Simulation summary

[r2SCAN meta-GGA] Pb2HfSnO6 (P4/mmm), on the lattice of Pb2TiSnO6: direction-averaged hole mass m_h (harmonic mean) = 0.496 m0
[r2SCAN meta-GGA] MoVS4, nanosheet: electronic DOS in a window of about ±0.2 eV centered on the Fermi energy = 0.449 states/eV per atom
[optB88-vdW] MnFeSe2 (P-3m1), -1.6% uniaxial deformation along [0001]: net magnetic moment μ = 1.2 μB/atom
[GGA-PBEsol] InGaSc2N4 (P3m1): calculated E_g = 1.5 eV
[MACE-MPA-0 (machine-learned potential)] thorium monosilicide (P6_3/mmc), initially wurtzite: average volume per atom = 32 A^3/atom [experimental value: ThSi (Pnma): volume 24.08 Å³/atom (diffraction)]
[PET-OMAD-S (machine-learned potential)] W3Hf5Si6Ge2 (Pmm2), -2.4% uniaxial deformation along [010]: average volume per atom = 17 A^3/atom
[GGA-PBE] CrFeNi2 (Pmmm), (001) biaxial strain, ε = -1.6%: a = 2.473 angstrom, unit-cell edge length b = 3.578 angstrom, lattice constant c = 5.012 angstrom, ρ_calc = 8.434 g/cm³, mean nearest-neighbour (NN) spacing = 2.473 angstrom, minimum distance from Ni to its nearest neighbors = 2.473 angstrom
[r2SCAN meta-GGA] zirconium disilicide (I4/mmm): calculated E_g = 0.0 eV [experimental value: ZrSi2 (phase not stated): band gap 0 eV (metallic, no gap)]
[rev-vdW-DF2] WMoS2Se2 (P-6m2), -3% biaxial strain in the (0001) plane: average volume per atom = 19 A^3/atom
[r2SCAN+D3(BJ)] rocksalt barium selenide: average volume per atom = 36 A^3/atom [experimental value: volume 35.94 Å³/atom (diffraction)]
[GGA-PBE] ordered Si0.5Ge0.5O2 (Cmmm), uniaxial strain ∥ [001]: +3%, transverse dimensions constant: E(ε) − E(0) = 13.04 meV/atom, uniaxial stress (tension positive) = 15.63 GPa
[r2SCAN meta-GGA] Cd3MgZn2O6 (P31m): average volume per atom = 14 A^3/atom
[SevenNet-l3i5 (machine-learned potential)] ordered Sn0.2Si0.8C (P3m1): ΔH_f = 0.0 eV/atom
[DFT-LDA] ordered W0.25Mo0.75S2 (Pmm2) (remark: doubtful: it includes the strain energy of another functional's geometry): ΔH_f = -1.1 eV/atom
[r2SCAN meta-GGA] fcc cobalt: average volume per atom = 11 A^3/atom [experimental value: volume 11.13 Å³/atom (diffraction)]
[r2SCAN meta-GGA] germanium (P6_3/mmc): electronic DOS in a window of about ±0.2 eV centered on the Fermi energy = 0.429 states/eV per atom
[GW (G0W0 from PBE)] ZrSnSSe3 (P3m1), (0001) biaxial strain, ε = +2%: calculated minimum direct band gap = 1.575 eV
[r2SCAN meta-GGA] ZrVC2 (P4/mmm): ΔH_f = -0.6 eV/atom
[PBE+U] Rb3K2Fe3O6 (I-42d): a = 8.791 angstrom, lattice constant c = 14.48 angstrom
[rev-vdW-DF2] SnS (P63/mmc): longitudinal sound velocity v_l (polycrystalline) = 3.929 km s⁻¹, isotropic aggregate V_S = 2.045 km s⁻¹, Debye temperature Θ_D from the average sound velocity = 233.4 K [experimental value: SnS (Pnma): longitudinal speed of sound 3715 m/s (ultrasonic pulse echo), transverse speed of sound 1701 m/s, or 1.701 km/s (ultrasonic pulse echo), Debye temperature 198 K (from elastic constants, ultrasonic pulse echo)]
[GGA-PBEsol] RuNiSi (F-43m): elastic stiffness c11 = 225.5 GPa, elastic stiffness c12 = 207.1 GPa, elastic stiffness c44 = -3.32 GPa
[BLYP] VCuCl2F (C2/m), at 6 GPa: highest spin moment of any atom = 2.597 μB
[GGA-PBE] CuSi3 (P-6m2): wavenumber of the lowest-lying optical phonon at the Brillouin zone centre (negative if imaginary) = -94.10 cm^-1
[GGA-PBEsol] half-Heusler ScPtSb: direction-averaged hole mass m_h (harmonic mean) = 0.224 m0, G_H = 58.81 GPa, VRH Young's modulus = 152.5 GPa, elastic stiffness c11 = 189.3 GPa, elastic stiffness c12 = 93.11 GPa